crystal, space group, system, functional, result, measured
double perovskite Ba2FeMoO6, Fm-3m, "-2.4% biaxial strain in the (110) plane, other dimensions held", PBEsol, density of states within about 0.2 eV of the Fermi energy 0.171 states/eV per atom; spin polarization P close to the Fermi level -96.79 %; largest local magnetic moment (spin contribution) 3.673 Bohr magnetons; total energy per atom referenced to zero strain 19.28 meV per atom; mean in-plane stress σ∥ (positive = tensile) -10.21 GPa, "unstrained Ba2FeMoO6 (Fm-3m): ordered moment = 4.1 μB (for Fe, 10 K, neutron powder diffraction)"
B2 TiNi, Pm-3m, at p = 16 GPa, BEEF-vdW, density of states within about 0.2 eV of the Fermi energy 1.369 states/eV per atom; Fermi velocity averaged over the Fermi surface 3.492 10⁵ m/s, -
trigonal Al₂HfC₂, P3m1, -, PBEsol, density of states within about 0.2 eV of the Fermi energy 0.413 states/eV per atom, -
tetragonal Cu₂NiFe, P4mm, -, PBEsol, density of states within about 0.2 eV of the Fermi energy 0.688 states/eV per atom; Fermi velocity averaged over the Fermi surface 3.806 10⁵ m/s; spin polarization P close to the Fermi level -41.96 %; largest local magnetic moment (spin contribution) 2.485 Bohr magnetons; magnetocrystalline anisotropy energy E_MCA (positive favors an easy axis) 0.024 meV per atom; K_MCA (> 0 for an easy axis) 0.355 MJ/m³, -
In4NAs3, Pmm2, "+1.5% biaxial strain in the (001) plane, other dimensions held", AM05, density of states within about 0.2 eV of the Fermi energy 0.040 states/eV per atom, -
rhombohedral BiRuNaSbO₆, R3, (0001) plane strained biaxially by +2.4%, optPBE-vdW, density of states within about 0.2 eV of the Fermi energy 0.475 states/eV per atom; spin polarization P close to the Fermi level -99.19 %; largest local magnetic moment (spin contribution) 0.794 Bohr magnetons, -
Mo6NiGa, Pm-3, -, r2SCAN+rVV10, density of states within about 0.2 eV of the Fermi energy 0.675 states/eV per atom, -
monoclinic PdCo₄Mn, P2/m, -, N12, density of states within about 0.2 eV of the Fermi energy 0.969 states/eV per atom; spin polarization P close to the Fermi level -60.27 %; largest local magnetic moment (spin contribution) 3.288 Bohr magnetons, -
tetragonal PtSrGe₃, I4mm, "-4.5% biaxial strain in (001), no Poisson relaxation", vdW-DF-cx, density of states within about 0.2 eV of the Fermi energy 0.281 states/eV per atom, -
trigonal Ti₂ScN₃, P-3m1, -, HSE06, density of states within about 0.2 eV of the Fermi energy 0.237 states/eV per atom, -
Pt3Si4, C2/m, -, PBEsol, density of states within about 0.2 eV of the Fermi energy 0.342 states/eV per atom, -
trigonal PtIrBaO₆, P312, (0001) plane strained biaxially by -0.5%, PBEsol, density of states within about 0.2 eV of the Fermi energy 0.703 states/eV per atom; spin polarization P close to the Fermi level 7.45 %; largest local magnetic moment (spin contribution) 0.721 Bohr magnetons, -